MACE-MPA-0 (machine-learned potential) run on SnCdO2 (P4/nmm) finished: volume = 20.1 A^3/atom
PBE+rVV10L run on rock-salt HfN (Fm-3m) finished: volume = 11.6 A^3/atom [expt.: volume = 11.53 Å³/atom (diffraction)]
GGA-PBE run on beta1-Ni3Si finished: volume = 10.8 A^3/atom
SevenNet-l3i5 (machine-learned potential) run on WFeN2 (P-6m2) finished: volume = 10.0 A^3/atom